Calculated properties

GaTaO4 in Pnc2, (112) surface | r²SCAN | surface energy σ: 1.36 J/m²
Al2Nb2O7 in C2/m, #12 | HSE | E_f: -2.79 eV/atom
AlBeCu6 in Fm-3m, #225 | r²SCAN | mass density: 7.58 g/cm^3 | energy relative to the most stable decomposition products: 46 meV per atom | cohesive energy (E_coh): 3.93 eV/atom | DOS at the Fermi level: 0.32 per eV per atom
trifluoramine (NF3) in Pa-3, #205, element: F | BSE on r2SCAN | BSE core-exciton binding energy of the first F K-edge peak: 8.9 eV | linear dichroism in F K-edge XAS: 0.00 Mb
O4Sc2Th in Cmcm, #63 | r²SCAN | magnetic moment per atom: 0.00 μ_B/atom
ordered Hf0.5Zr0.5N in P4/mmm, #123, wavelength: 633, thickness: 10 | r2SCAN, from the optical spectrum | Drude plasma frequency: 9.07 eV
O4WZn2 in C2/c, #15 | r2SCAN+U | calculated energy gap: 1.48 eV
strontium manganese trioxide (SrMnO3) in Pm-3m, #221 | HSE | calculated energy gap: 1.93 eV [measured: SrMnO3 (4H hexagonal perovskite, P63/mmc): band gap = 2.5 eV (film, UV-Vis transmission)]
ClInSb2Se4 in C2/m, #12 | r²SCAN | magnetic moment per atom: 0.00 μ_B/atom
AlGeTaO6 in P42nm | HSE | calculated direct gap Eg^dir: 3.79 eV
ErLuO4 in Cm, #8 | r²SCAN | E_f: -3.25 eV/atom
Sb10SiZn11 in P1, #1 | r²SCAN | calculated energy gap: 0.31 eV
C35H4 in P-1, #2 | r2SCAN+rVV10 | mass density: 2.18 g/cm^3 | energy relative to the most stable decomposition products: 29 meV per atom | cohesive energy (E_coh): 7.16 eV/atom
A15 W3Si in Pm-3n | r²SCAN | bulk modulus B0: 298 GPa
C6Mo2ScTi3 in R-3m, #166 | r2SCAN with the coupling to phonons | r2SCAN Sommerfeld coefficient: 25.22 mJ/(mol K²)
Ir8LiNb(20-1) surface in Cm, #8 | r²SCAN | surface energy σ: 2.51 J/m²
BePRu in Pnma, #62 | GGA-PBEsol | E_f: -0.24 eV/atom
Pb3Ti5(111) surface in Cmcm, #63 | r²SCAN | surface energy σ: 1.15 J/m²
BaHf(BO3)2 in R-3 | r2SCAN0 | optical dielectric constant: 2.97 | frequency of the lowest Γ-point optical mode: 78 cm⁻¹ | frequency of the highest optical mode at the Γ point (LO–TO splitting included): 1449 cm⁻¹
Cs6AuCd in Amm2 | r²SCAN | smallest eigenvalue of the plasma frequency tensor: 1.11 eV | principal plasma energy ratio ħω_p,mid/ħω_p,max: 0.53 | α_sol (flat surface): 58 % | −ε1/ε2 at 1550 nm: 0.94 | reflectance R at λ = 1550 nm: 70 % | ΔR between polarizations at 1550 nm: 8 points
W3Mn in Fm-3m | r2SCAN+rVV10 | largest atomic magnetic moment: 2.69 μ_B | magnetization: 0.35 T | abs((N_↑ − N_↓)/(N_↑ + N_↓)) at EF: 48 % | energy advantage of parallel spin alignment over the best alternative arrangement: 82 meV per magnetic atom
In2Mo3Nb6Pt(213) surface in P4_2/mmc, #131 | r²SCAN | surface energy σ: 2.16 J/m²
ClK3Se2Te(122) surface in Amm2, #38 | r2SCAN+rVV10 | surface energy σ: 0.31 J/m²
Cs2Ir2PtTe6 in P-31m, #162, temperature: 300, bands: hse06, carriers: holes, doping: 19 | AMSET without the carriers' screening of phonons (r2SCAN's bands fitted to HSE06's, with spin-orbit coupling) | p-type carrier mobility at room temperature computed with AMSET: 27 cm² V⁻¹ s⁻¹ | hole drift mobility along the second-best axis at room temperature from AMSET: 40 cm² V⁻¹ s⁻¹ | relative contribution of polar optical phonons to hole scattering in the pure crystal at room temperature: 85 % | intrinsic hole–polar-phonon scattering rate at room temperature: 64.7 per ps | hole mobility at p = 10¹⁹ cm⁻³ and 300 K (AMSET): 20 cm² V⁻¹ s⁻¹ | σ (p = 10¹⁹ cm⁻³, 300 K, AMSET): 32 S/cm